ZrSiN2F2, slab model of the (010) surface, about 7 Å thick (on the ordered crystal's own axes), with H for the outermost F by HSE06@PBE → E_vac − E_VBM 6.4 eV
tetragonal CaSc2CO2 in I4/mmm, No. 139 by DFT-PBE → bulk modulus B 115 GPa
Mo4SeS5Te2, 2D sheet by RPBE (remark: doubtful: it includes the strain energy of another functional's geometry) → mixing enthalpy ΔH_mix with respect to Mo2S3Te and Mo2Se3Te in the same 2D structure 3.187 meV per atom
tetragonal HfZrC2 in P4/mmm, No. 123, (110) facet, 7.0 Å film by DFT-PBE → surface formation energy 1.7 J/m^2
orthorhombic Pb2HfTiO6 in Pmm2, No. 25 by MACE-MPA-0+D3(BJ) (machine-learned potential) → E_f -2.6 eV atom⁻¹
trigonal magnesium germanium nitride in P3m1, No. 156, (11-20) facet, 16.0 Å film by PBE0@PBE → computed bandgap 2.5 eV; vs lab value: MgGeN2 (Pna21): band gap 4.28 eV (film, optical transmittance)
tetragonal RuNiAl3 in I4mm, No. 107, (100) facet, 7.6 Å film by DFT-PBEsol → electronic density of states near the Fermi level (within about 0.2 eV) 0.512 states/eV per atom
zinc-blende indium mononitride by DFT-PBEsol → unit cell dimension a 4.987 angstrom, theoretical density 6.901 g cm⁻³, mean nearest-neighbour (NN) spacing 2.159 angstrom, In–neighbour distance averaged over the 4 closest atoms 2.159 angstrom; vs lab value: a = 4.98 Å (cubic, 300 K), density 6.97 g/cm³ (cubic, X-ray)
cubic Cd4TeS3 in P-43m, No. 215 by Stillinger-Weber (force field) → atomic volume 27 Å³ per atom
CsYO2 in P63/mmc, neutral Li interstitial, 32-atom cell, from the pure elements by DFT-PBE (remark: doubtful: it includes the strain energy of another functional's geometry) → E_f 1.7 eV
CuAu-I-type Ga2SbAs by DFT (LDA) → VRH shear modulus G 37.44 GPa, VRH Young's modulus 93.88 GPa, alloy formation enthalpy from the F-43m parent compounds GaSb and GaAs 32.07 meV per atom, isotropic Poisson ratio (VRH) 0.254, aggregate compressional wave velocity V_P 4.500 km/s, isotropic aggregate V_S 2.584 km/s
TaTi2Se6, phosphorus on the selenium site (next to 3 Ti) in a sheet, 8.33% P by r2SCAN+SOC → electronic density of states near the Fermi level (within about 0.4 eV) 0.357 states/eV per atom
9R-ZnS in R3m, (11-20) surface, 5.6 Å film by HSE06+D3(BJ) → computed bandgap 3.9 eV; vs lab value: bulk ZnS (phase not stated): band gap 3.7 eV (bulk)
orthorhombic ZrTi2TaSi8 in Pmm2, No. 25 by DFT (LDA) → electronic density of states near the Fermi level (within about 0.4 eV) 0.370 states/eV per atom
trigonal Ge2SbAlS5 in P3m1, No. 156, 2D sheet, 1 layer by DFT (LDA) (remark: doubtful) → conduction band minimum below the vacuum level 4.5 eV
cubic tantalum(IV) carbide in F-43m, No. 216, (110) facet, 5.1 Å film by r2SCAN+SOC → work function φ 4.0 eV; vs lab value: TaC (Fm-3m): work function 3.8 eV
WC-type molybdenum monocarbide, (11-20) facet, 10.1 Å film by DFT (r2SCAN) (remark: doubtful: it includes the strain energy of another functional's geometry) → surface formation energy 3.6 J/m^2
211 MAX phase vanadium aluminium carbide, neutral aluminum-on-vanadium antisite defect, 32-atom cell, from the pure elements by WC (remark: doubtful: it includes the strain energy of another functional's geometry) → E_f 1.5 eV
rhombohedral Zr2RuFeSe2 in R3m, No. 160 by DFT-PBE → atomic volume 18 Å³ per atom
orthorhombic Ca2SnGe in Amm2, No. 38, (010) facet, 4.6 Å film by DFT (r2SCAN) → mean nearest-neighbour (NN) spacing 2.891 angstrom, film thickness measured between the outermost atomic centers 3.888 angstrom, minimum distance between any two atoms 2.787 angstrom
cubic VCoSi in F-43m, No. 216, (110) facet, 11.5 Å film by DFT (LDA) (remark: doubtful: it includes the strain energy of another functional's geometry) → surface formation energy 3.1 J/m^2
rutile TiO2 in P42/mnm, (001) surface, 7.4 Å film by DFT (r2SCAN) → conduction band minimum below the vacuum level 4.0 eV; vs lab value: TiO2 (rutile, P42/mnm): electron affinity 3.9 eV (approximate)
orthorhombic vanadium(III) oxyfluoride in Pmmn, No. 59, 2D sheet, 2 layers by PBE+D3(BJ) → work function φ 5.5 eV
hexagonal zirconium(III) chloride in P6_3/mcm, No. 193 by LAK → electronic density of states near the Fermi level (within about 0.4 eV) 0.226 states/eV per atom